Relaxed structures from a DFT study of Re on Si's site in GeSi (F-43m)

They can include metastable forms and reference structures, such as a clean host or a free molecule. Learned potentials proposed many of the starting structures, and made any amorphous part.

A periodic cell (Ge27ReSi26, atomic moments summing to 0.7 μB), relaxed in r2SCAN with forces of up to 0.15 eV/Å left:
54
Lattice="-8.3202 0 8.3202 0 8.3202 8.3202 -8.3202 8.3202 0" pbc="T T T"
Re -8.265 8.413 2.708
Ge -8.3 10.995 2.74
Ge -2.806 0.02 2.788
Ge -5.541 2.783 2.759
Si -4.181 4.214 4.127
Si -6.883 7.002 4.065
Si -9.787 9.73 4.242
Ge -8.295 2.751 5.542
Ge -2.834 2.887 5.594
Ge -5.561 5.558 5.57
Ge -8.335 8.35 5.576
Si -9.672 6.868 6.917
Si -4.155 6.964 6.911
Si -12.461 9.666 6.925
Si -6.906 9.74 6.921
Si -9.673 12.525 6.941
Si -6.889 4.066 6.983
Ge -8.287 5.491 8.323
Ge -13.831 5.569 8.285
Ge -2.803 5.561 8.302
Ge -11.044 8.294 8.284
Ge -5.545 8.32 8.315
Ge -8.308 11.106 8.313
Ge -16.295 8.692 8.441
Ge -13.935 10.837 8.436
Si -9.71 4.136 9.72
Si -6.921 6.915 9.696
Si -12.533 7.02 9.684
Si -9.682 9.702 9.686
Si -4.15 9.735 9.679
Si -12.501 12.402 9.687
Si -6.891 12.503 9.662
Si -9.638 15.28 9.677
Ge -14.007 8.762 10.655
Ge -11.114 5.601 11.068
Ge -8.303 8.309 11.077
Ge -11.069 11.075 11.083
Ge -13.865 13.817 11.065
Ge -8.294 13.828 11.072
Si -12.53 9.688 12.408
Si -9.709 6.951 12.471
Si -6.912 9.7 12.459
Si -15.268 12.451 12.472
Si -9.68 12.457 12.475
Si -12.462 15.187 12.461
Ge -11.095 8.352 13.841
Ge -13.841 11.099 13.843
Ge -11.065 13.829 13.849
Ge -13.828 16.622 13.826
Ge -8.304 5.598 13.869
Si -12.465 12.48 15.237
Si -9.664 9.687 15.281
Si -15.231 15.326 15.293
Ge -11.076 11.098 16.613
